PbBi2S2Te2 (R-3m): calculated and measured properties

Lattice constant c
- calculated, rVV10: 40.67 Å
- experiment: 39.83 Å (21-layer polytype)

Lattice constant a
- calculated, rVV10: 4.317 Å
- experiment: 4.23 Å (21-layer polytype)